We ran DFT (LDA) on WMoS2Se2 in P-6m2, hexagonal and found that its softest optical mode frequency at q = 0 (negative if unstable) is 31.62 cm-1. When CsLiSnN2 in P-4m2 is calculated with PBE+D3 (remark: doubtful: it includes the strain energy of another functional's geometry), the formation energy is -0.04 eV atom⁻¹. We ran HSE06@PBE on ordered Si0.5Ge0.25Sn0.25 in P-4m2, tetragonal (-3% uniaxial strain along [001]) and found that its computed E_gap is 0.55 eV. When La5YO9 (lanthanum yttrium oxide) in P3m1, trigonal (+2.25% shear strain between [0001] and [1-100]) is calculated with SevenNet-0 (machine-learned potential), the strain energy per atom is 1.256 meV/atom and the shear stress τ is 1.111 GPa. When ordered WS1.25Se0.75 in P3m1, trigonal (-1% biaxial strain in the (0001) plane) is calculated with PBE+D3(BJ), the effective mass of electrons is 0.50 m_e. We ran MACE-MPA-0 (machine-learned potential) on RuPtNiSi6 in Imm2 (remark: without LO-TO splitting) and found that its top zone-centre optical mode is 351 cm-1. When ordered WS0.5Se1.5 in Pmn21, orthorhombic (+3.6% shear strain between [100] and [010]) is calculated with HSE06@PBE, the computed direct band gap is 1.668 eV. We ran MACE-MPA-0 (machine-learned potential) on tungsten tetraboride (WB4) in Immm, orthorhombic (-0.75% biaxial strain in the (001) plane) and found that its softest optical mode frequency at q = 0 (negative if unstable) is 239.1 cm-1. We ran MACE-MPA-0 (machine-learned potential) on ZnCdGaAl3O8 in R3m (+1.5% biaxial strain in the (0001) plane, other dimensions held) and found that its softest optical mode frequency at q = 0 (negative if unstable) is 140.7 cm-1. When ordered InSe0.5S0.5 in P-6m2, hexagonal is calculated with MACE-MPA-0+D3(BJ) (machine-learned potential), the elastic tensor component C44 is 14.27 GPa. We ran PET-OMat-S (machine-learned potential) on CaPbH4 (calcium lead hydride) in P-6m2, hexagonal and found that its softest optical mode frequency at q = 0 (negative if unstable) is -155.7 cm-1. We ran B3PW91 on AlNbTe4 in I222 and found that its computed E_gap is 1.42 eV. When YScInN3 (yttrium scandium indium nitride) in Imm2, orthorhombic is calculated with PW91, the computed E_gap is 1.20 eV. We ran PW91 on rock-salt barium monoselenide (at 1 GPa) and found that its computed direct band gap is 2.534 eV. When BaSe (NaCl type, Fm-3m) at ambient pressure is measured, the smallest direct gap is 3.66 eV (single crystal, 2 K, direct gap at X point). We ran DFT-PBEsol on cubic barium metatitanate in Pm-3m, cubic and found that its mean atomic volume is 12.7 A^3/atom. As measured, BaTiO3 (Pm-3m) has a volume of 13.14 Å³/atom (298 K, diffraction). We ran PBE0 on diamond cubic elemental silicon and found that its computed direct band gap is 4.007 eV. Measurements on it find a smallest direct gap of 3.4 eV (298 K, at Γ).